Calculated properties

SnGe2SiO8 (Cmm2) | PET-OMat-S (machine-learned potential) | bulk modulus K: 205 GPa
γ-CuBr (No. 216) | SevenNet-0 (machine-learned potential) | bulk modulus K: 53 GPa [experimental value: bulk modulus 36.6 GPa (powder, high-pressure neutron diffraction)]
Pb3CdTe4 (No. 166) | PET-OMat-S (machine-learned potential) | bulk modulus K: 38 GPa
SiSn (P63mc) | LDA | bulk modulus K: 64 GPa
LaScHf2O7 (No. 71), C2-type order, 67% pairs of dissimilar atoms | SevenNet-0 (machine-learned potential) (remark: doubtful: the cells may differ in a second way, such as a distortion that only some of them made, so their differences needn't come from the stated change) | bulk modulus K: 155 GPa
Fe2RuNi (P2/m) | SevenNet-l3i5 (machine-learned potential) | bulk modulus K: 242 GPa
WNb (No. 65) | PBE | bulk modulus K: 235 GPa
CrMn2GaN (P42/mmc) | SevenNet-l3i5 (machine-learned potential) | bulk modulus K: 231 GPa